Calculated properties

r2SCAN gives La<sub>2</sub>Ag<sub>2</sub>O<sub>5</sub> (space group C2/m) ((100)-plane biaxial strain: -1.5%) a lowest optical phonon frequency at Γ (imaginary shown as negative) of 66.91 1/cm. PET-OMAD-S+D3(BJ) (machine-learned potential) predicts that AgHg<sub>2</sub>GaTe<sub>4</sub> (space group I-42m) has a V/N of 31.0 Å3/atom. r2SCAN50 gives zinc molybdenum oxide (space group I4<sub>1</sub>/a) a calculated E<sub>g</sub>^dir of 6.555 eV. Measurements on ZnMoO4 (P2/c) find an optical gap of 3.17 eV (at an unstated temperature, by optical absorption, on a powder of microcrystals). HSE06 gives Ta<sub>4</sub>GaC<sub>2</sub>As (space group P-6m2) a V/N of 14.1 Å3/atom. AM05 predicts that hafnium monosulfide (space group P6<sub>3</sub>/mmc) has a density of states within about 0.2 eV of the Fermi energy of 0.303 states/eV per atom and a mean Fermi speed of 4.979 10⁵ m/s. HSE06 gives Ga<sub>3</sub>AlPSb<sub>3</sub> (space group Cm) ((010)-plane biaxial strain: -2%) a calculated E<sub>g</sub>^dir of 0.685 eV. PBEsol gives Fe<sub>2</sub>Co (space group P-3m1) a V/N of 11.0 Å3/atom. AM05 predicts that Fe<sub>2</sub>Pd<sub>4</sub>CuPt (space group Cmmm) (at 8 GPa) has a net magnetic moment μ of 0.95 μB/atom.